DFT results

GaCl₃ [C2/m] by PET-OMat-S+D3(BJ) (machine-learned potential) => average volume per atom 23.3 Å³/atom
In₂AlN₃ [Cmc2₁] by r2SCAN+rVV10 => average volume per atom 13.6 Å³/atom
In₂PSb [P3m1] by PET-OMAD-S+D3(BJ) (machine-learned potential) => average volume per atom 28.8 Å³/atom
LaYH₆O₆ [P-6] by SevenNet-0 (machine-learned potential) => average volume per atom 9.7 Å³/atom
TaNb3C2N2 [I4/mmm] by PET-OMAD-S (machine-learned potential) => average volume per atom 10.7 Å³/atom
Cs₂Mg₂Br₂ClI₃ [Pm] by MACE-MPA-0 (machine-learned potential) => average volume per atom 38.8 Å³/atom
wurtzite AlN by DFT-PBE => average volume per atom 10.7 Å³/atom [measured: volume = 10.43 Å³/atom (diffraction)]
TaW₅Nb₂C₆ [Pm] by DFT-PBE => average volume per atom 11.8 Å³/atom
chalcopyrite ZnGeP2 [I-42d] by CHGNet 0.3.0 (machine-learned potential) => average volume per atom 20.5 Å³/atom [measured: volume = 20.05 Å³/atom (diffraction)]
KHg₂ [Imma] by DFT-PBEsol => average volume per atom 30.0 Å³/atom [measured: volume = 30.55 Å³/atom (diffraction)]
IrAl₃ [P6₃/mmc] by PET-OMAD-S (machine-learned potential) => average volume per atom 15.3 Å³/atom
Cs₄SnGeCl₁₂ [R-3m] by r2SCAN+D3(BJ)-ATM => average volume per atom 30.4 Å³/atom